DFT results

vdW-DF-cx gives ordered Sc₀.₇₅Al₀.₂₅N (C2/m) a calculated lowest direct band-gap energy E_dir of 1.313 eV.
r²SCAN predicts that CGeSiSn (Pmm2) (at 16 gigapascals) has a DOS near E_F (about ±0.2 eV) of 0.213 states/eV per atom and a mean Fermi speed of 9.325 10⁵ m/s.
PBE predicts that Bi₄CrEu₂Mn (Imm2) has a magnetic moment of 0.04 μB per atom.
HSE06@PBE predicts that paraelectric LiNbO₃ (R-3c) (at 2.5 gigapascals) has a calculated lowest direct band-gap energy E_dir of 4.643 eV. Measurements on LiNbO3 (R3c) at ambient pressure find a smallest direct gap of 3.8 eV (single crystal, optical absorption).
GW (G₀W₀@PBE) predicts that ordered Ge₀.₅Si₀.₅O₂ (F-43m) (lattice fixed to that of ZrSiO₄) has a calculated lowest direct band-gap energy E_dir of 3.849 eV.
r²SCAN gives MnO₆Ru₂ (R-3m) a calculated k-mesh bandgap (can be wider than the actual bandgap, values under 0.1 eV given as 0) of 0.00 eV.
PBE gives zinc-blende CdS (F-43m) (biaxially strained by -0.75% in the (111) plane) (remark: doubtful) an average electronic part of the relative permittivity of 6.227 and a direction-averaged n(0) of 2.495. Measurements on unstrained CdS (hawleyite, F-43m) find a refractive index of 2.5 (at 589 nm). Measurements on unstrained CdS (zincblende, F-43m) find an electronic permittivity of 5.27.
HSE06@PBE gives Ge₂HfN₈Si₃ (Pm) (biaxially strained by +1.6% in the (100) plane) a calculated bandgap of 4.06 eV.
PBE gives ordered AlSb₀.₇₅As₀.₂₅ (Amm2) (biaxially strained by +0.8% in the (001) plane) (remark: without LO-TO splitting) an ω_max(Γ) of 336 cm^-1.
WC predicts that Ba₂S₃Zn (Pnma) has a calculated bandgap of 1.93 eV. As measured, it has a band gap of 3.18 eV (powder, optical absorption spectrum).
HSE06@PBE gives AlGa₂InO₆ (R3) a calculated lowest direct band-gap energy E_dir of 4.556 eV.
PBEsol gives B2 ScCd (Pm-3m) an atomic volume of 21.2 Å3/atom.
r²SCAN predicts that ReSe₄W (P2₁/m) has a DOS near E_F (about ±0.4 eV) of 0.313 states/eV per atom.
PBEsol predicts that AlCNbTi (P-6m2) (biaxially strained by +0.8% in the (0001) plane) has a DOS near E_F (about ±0.2 eV) of 0.354 states/eV per atom, a strain energy E_s of 1.854 meV/atom and a direction-averaged in-plane stress σ_ip (positive for tension) of 2.843 GPa.
LDA+U predicts that BaO₆PbSn₂ (P4/mmm) has an electron effective mass m* of 0.23 m_e.
PBEsol predicts that CNZr₂ (P4/mmm) (-1.5% [001] uniaxial strain) has an avg. transverse strain ε_T of 0.269 %.
PBE0@PBE gives high quartz (O₂Si) (+1% [11-20] uniaxial strain) a calculated bandgap of 8.12 eV. Experimentally, unstrained O2Si (amorphous) has a band gap of 8.9 eV (approximate).
PBE gives ordered Sn₀.₁₂₅Ge₀.₁₂₅Si₀.₇₅ (Cm) (Cm configuration, 67% heteroatomic pairs) an atomic volume of 22.5 Å3/atom.
PBE gives CoNi4Al7 (P2/m) (at 4 GPa) a DOS near E_F (about ±0.4 eV) of 0.473 states/eV per atom.
PBEsol gives AlLa₂O₆Sc (I4/m) (biaxially strained by +1.6% in the (001) plane) a calculated lowest direct band-gap energy E_dir of 3.623 eV.
PBEsol gives MgTe (Fm-3m) a total energy per atom referenced to the wurtzite (B4) structure of -1.05 meV/atom.
MACE-MPA-0 (machine-learned potential) gives Al2PAs (R3m) a G_H of 39.02 GPa, a modulus of elasticity (Hill average) of 102.4 GPa, an elastic modulus C11 of 152.1 GPa, an elastic modulus C12 of 64.47 GPa, an elastic modulus C13 of 55.80 GPa and an elastic modulus C33 of 162.3 GPa.
PBE0 predicts that zinc-blende SZn (F-43m) has a calculated lowest direct band-gap energy E_dir of 4.145 eV. Experimentally, it has a band gap of 3.7 eV (sphalerite, 0 K).
r²SCAN predicts that In2Bi (P6/mmm) has an atomic volume of 29.0 Å3/atom.
PBEsol predicts that AsCd₂Cl (P3m1) has an elastic modulus C44 of 6.76 GPa, a ν_VRH of 0.400, a longitudinal sound velocity v_l (polycrystalline) of 2.807 km s⁻¹, a polycrystalline shear wave velocity of 1.148 km s⁻¹ and a Debye temperature derived from elastic moduli of 126.7 K.
PBEsol predicts that GeLi₃ (Fm-3m) (lattice fixed to that of Li₃Pb) has an elastic modulus C44 of 26.93 GPa.
HSE06@PBE gives CsInOS (Pmm2) a calculated bandgap of 1.21 eV.
PET-OMAD-S (machine-learned potential) gives ZrVC2 (R-3m) (-1.2% uniaxial strain along [11-20]) a strain energy E_s of 1.884 meV/atom and a uniaxial stress (+ tensile, − compressive) of -4.806 GPa.
PBEsol predicts that Al₂LaLuO₆ (P4/nbm) has a density of 7.457 g/cm3, a mean distance to the closest neighbouring atom of 1.973 Å, an a-axis lattice constant of 5.249 Å, a cell length c of 7.498 Å and an average of the 12 shortest interatomic distances from the Lu site of 2.606 Å.
SCAN predicts that an atomically thin sheet of SSeSn has an E_vac − E_VBM of 6.50 eV.
PBEsol predicts that MnNiSSe (R3m) has an enthalpy of formation of -0.32 eV/atom.
HSE06@PBE gives Ga6AlInP8 (Pm) (+1.6% uniaxial strain along [010], other dimensions held) a calculated lowest direct band-gap energy E_dir of 1.996 eV.